First-principles data

| Compound | Space group | Case | Method | Remark | Incompressibility [GPa] | experiment |
|---|---|---|---|---|---|---|
| indium telluride InTe | Fm-3m | - | PET-OMat-S (machine-learned potential) | - | 48 | bulk modulus 69.7 GPa (6-coordinate) |
| lonsdaleite (C) | - | - | DFT (LDA) | - | 464 | C (diamond, Fd-3m): bulk modulus 442 GPa (ultrasonic measurement) |
| Cs2 N1 O6 P1 | Pm | - | SevenNet-0 (machine-learned potential) | - | 14 | - |
| infinite-layer CaFeO2 | P4/mmm | lattice parameters set to CaCuO2 values | DFT-PBEsol | - | 118 | - |
| titanium zirconium nitride Ti5ZrN6 | P-3m1 | - | PET-OMat-S (machine-learned potential) | - | 265 | - |
| Ge1 O6 Sc2 Ti1 | R3 | - | MACE-MPA-0 (machine-learned potential) | - | 139 | - |
| lithium magnesium indium oxide LiMg6InO8 | P4/mmm | - | PET-OMat-S+D3(BJ) (machine-learned potential) | - | 154 | - |
| yttrium indium fluoride YInF6 | P4/mmm | - | DFT-PBEsol | - | 83 | - |
| zirconium titanium silicide ZrTi3Si4 | Pmmm | - | PET-OMAD-S (machine-learned potential) | - | 127 | - |
| SiCO4 | P2 | - | SevenNet-0 (machine-learned potential) | - | 90 | - |
| indium gallium sulfide InGaS2 | R3m | - | PET-OMat-S+D3(BJ) (machine-learned potential) | - | 31 | - |
| rubidium titanium platinum bromide Rb4TiPtBr12 | P-3m1 | - | PET-MAD-S 1.6+D3(BJ) (machine-learned potential) | - | 15 | - |
| Br3 Cd2 Cs2 I3 | R-3m | - | DFT-PBEsol | - | 26 | - |
| S6 Se1 Zn7 | Imm2 | - | MACE-MPA-0 (machine-learned potential) | - | 69 | - |
| tungsten nitride WN | P6_3mc | - | DFT (r2SCAN) | - | 320 | WN (P-6m2): bulk modulus 342 GPa (powder, hydrostatic volume compression) |
| Ca1 O2 S1 Sn1 | P4/mmm | lattice parameters set to CaTiO2S values | MACE-MPA-0 (machine-learned potential) | - | 198 | - |
| bismuth iron tantalum oxide BiFeTa2O8 | Cm | - | PET-OMat-S (machine-learned potential) | - | 165 | - |
| Mg2Cu3Au intermetallic | R-3m | - | EAM (force field) | doubtful: it relaxed to a cell whose proportions differ from the given one's by over 8% | 102 | - |
| Al4 As1 N1 P2 | R3m | - | PET-MAD-S 1.6 (machine-learned potential) | - | 91 | - |
| B2 ZrRh | - | - | DFT-PBE | - | 165 | - |
| zincblende ZrC | F-43m | - | DFT (r2SCAN) | - | 152 | ZrC (Fm-3m): bulk modulus 206 GPa (298 K) |
| Al4PAs3 | Pmm2 | - | DFT-PBEsol | - | 76 | - |
| O4 Sn1 Te1 | Cmmm | - | DFT-PBE | - | 155 | - |
| half-Heusler MgAuSn | F-43m | - | DFT-PBEsol | - | 75 | - |
| K2Na2PBr | P4mm | - | DFT-PBE | - | 15 | - |
| Mo2SiGe3 | Amm2 | - | PET-OMat-S (machine-learned potential) | - | 163 | - |
| hafnium vanadium carbide HfV2C3 | C2/m | - | SevenNet-l3i5 (machine-learned potential) | - | 270 | - |
| 2H-SiGe | - | - | DFT-PBE | - | 75 | - |
| Ge1 Pt2 Si1 | Pmc2_1 | - | MACE-MPA-0 (machine-learned potential) | - | 166 | - |
| TaCu intermetallic | C2/m | - | PET-OMat-S (machine-learned potential) | - | 180 | - |
| vanadium niobium carbide VNbC2 | Imma | - | PET-OMat-S (machine-learned potential) | - | 284 | - |
| tin silicide SnSi4 | C2/m | - | GFN1-xTB (tight binding) | - | 80 | - |